Calculated properties

trigonal NbLiNaSe2 (P3m1) | PBEsol | N(E) within ~0.2 eV of EF: 0.448 states/eV per atom
Cu2TlSe2 (I4/mmm) | PBE | N(E) within ~0.2 eV of EF: 0.497 states/eV per atom
cubic ordered Mg0.25Zn0.75S (P-43m) | PET-MAD-S 1.6 (machine-learned potential) | mean atomic volume: 20 Å³ per atom
Pb3Si5 (C222) | SevenNet-l3i5 (machine-learned potential) | mean atomic volume: 23 Å³ per atom
rhombohedral ordered CdS0.5Se0.5 (R3m), +0.5% (0001) biaxial strain | PBEsol (remark: without LO-TO splitting) | top zone-centre optical mode: 262 1/cm
rock salt RbCl (Fm-3m), pressurized to 1.5 GPa | PBE0 | calculated bandgap: 7.3 eV; vs experiment: RbCl (Fm-3m) at ambient pressure: band gap 8.3 eV
triclinic In2AgRbBr8 (P-1), pressurized to 2 GPa | PBE | mean atomic volume: 31 Å³ per atom
rhombohedral PbSi4C5 (R3m), -3.6% (0001) biaxial strain | GFN1-xTB (tight binding) | lowest q = 0 optical phonon frequency ν_opt (minus sign if imaginary): 79.38 1/cm
rhombohedral BAlSb2 (R3m), +1% (0001) biaxial strain, out-of-plane dimension fixed | vdW-DF-C09 | total energy per atom referenced to zero strain: 2.247 meV atom⁻¹ | avg. in-plane stress (+ = tension): 1.444 GPa
orthorhombic SnTiPbSrO6 (Pmm2) | LDA | mh* (harmonic average over directions): 0.620 m0
InN (F-43m), -0.8% biaxial strain in the (001) plane | PBEsol (remark: without LO-TO splitting) | top zone-centre optical mode: 466 1/cm; vs experiment: InN (F-43m): highest zone-centre phonon 457 cm⁻¹ (film, Raman scattering)
monoclinic CoNa3F6 (P2_1/c) | PBE+U | maximum local spin moment: 3.270 μ_B